According to HSE, FeSc₄Zr₂As₂ [Amm2, orthorhombic] (remark: doubtful: it includes the strain energy of another functional's geometry) has a heat of formation of -0.61 eV per atom. According to GGA-PBEsol, AlHfS₂ [R-3m, rhombohedral] (cell parameters taken from HfInS₂) has a Voigt-Reuss-Hill Poisson ratio ν_VRH of 0.073, a longitudinal acoustic velocity (polycrystalline average) of 3.037 km s⁻¹, a transverse wave speed c_T in a polycrystalline solid of 2.061 km s⁻¹ and a Debye temperature (elastic) of 234.4 K. According to r2SCAN+D3(BJ), SiS₂ [P6₃22, hexagonal] has a unit cell dimension a of 5.907 Å, a unit-cell parameter c of 11.01 Å, a mass density of 1.841 g/cm^3, a mean NN distance of 2.115 Å and a minimum distance from Si to any other atom of 2.100 Å. Measurements on SiS2 (orthorhombic, Ibam) find a density of 2.02 g/cm³. At the MS0 level, Li₆PO₅I [F-43m, cubic] (under biaxial strain of +3% in the (001) plane) shows a harmonic average of the effective mass of holes over crystal directions of 3.048 m₀, a strain-induced change in total energy of 6.315 meV/atom and a ⟨σ_∥⟩ (tension positive) of 3.638 GPa. According to r2SCAN+D3(BJ), VNbMo₂Se₈ [Pmm2, orthorhombic] has a DOS near E_F (about ±0.4 eV) of 0.400 states/eV per atom, an electron spin polarization in an energy window around E_F of -20.81 % and a maximum local spin moment of 0.904 μ_B. At the GGA-PBEsol level, Ir₂TiWO₈ [Cmm2, orthorhombic] shows an average volume per atom of 10.8 Å³ per atom. According to GGA-PBEsol, NaMoIn2F6 [Fm-3m] has a heat of formation of -2.05 eV per atom. At the GGA-PBEsol level, Ag9Zn [Pmmm] shows a lowest optical phonon frequency at Γ (imaginary shown as negative) of 25.36 1/cm. At the HSE level, Zr3SnN [Cmcm] shows a theoretical energy band gap of 0.00 eV. According to GFN1-xTB (tight binding), rutile-type RuO₂ (under biaxial strain of +1% in the (110) plane) has an average volume per atom of 10.7 Å³ per atom. Experiment gives unstrained RuO2 (P42/mnm) a volume of 10.46 Å³/atom (diffraction). According to vdW-DF-cx, Al₃NiMn₂ [P4/mmm, tetragonal] has a net magnetic moment μ of 0.69 μB per atom. According to rSCAN, CuSrTeO₆ [P-31m, trigonal] (remark: doubtful: it includes the strain energy of another functional's geometry) has a heat of formation of -1.19 eV per atom.